compound  symmetry  system  functional  calculated E_gap [eV]  expt.
BaZrO3  I4/mcm, no. 140  -  BLYP  3.20  BaZrO3 (perovskite, Pm-3m): band gap = 5.0 eV (powder, optical spectroscopy)
CS2  Cmce, no. 64  at 4 GPa  rVV10  2.00  -
BaRa2In3Si3H3  R3, no. 146  -  hybrid DFT (HSE06)  1.03  -
hexagonal close-packed Ar  -  -  DFT (LDA)  8.44  Ar (Fm-3m): band gap = 14.15 eV
SnPbMg2Se2Te2  P3m1, no. 156  -3% biaxial strain in the (0001) plane  WC  0.71  -
Al4C2SSe  I-4  -  hybrid DFT (HSE06)  2.30  -
ilmenite CdSnO3  R-3  -  evGW@r2SCAN  3.04  band gap = 3.07 eV (ilmenite)
ordered Zn0.5Cd0.5Sn2O3  Pm, no. 6  -  hybrid DFT (HSE06)  1.02  -
Y6MoO12  R-3, no. 148  -  r2SCANh  3.58  -
mixed-valence perovskite CsAuBr3  -  -2.4% biaxial strain in the (001) plane  DFT (LDA)  0.39  unstrained CsAuBr3 (I4/mmm): band gap = 1.6 eV (optical measurement)
Cs2PtAs2  Cmcm  -  TASK  1.33  -
ordered TaMo0.5W0.5SiC3  Cm, no. 8  -1.2% biaxial strain in the (001) plane  HISS  0.00  -
Ti2Si2O7  C2/m  +1.5% uniaxial strain along [010]  DFT (PBEsol)  0.00  -
TaNb2Co2Al7  Cm, no. 8  +1.5% uniaxial strain along [010]  DFT (PBEsol)  0.00  -
Cu9In2Ge  P4/mmm, no. 123  +2% biaxial strain in the (110) plane, other dimensions held  DFT (LDA)  0.00  -
B4P3As  P3m1, no. 156  -  GW (G0W0@r2SCAN)  1.68  -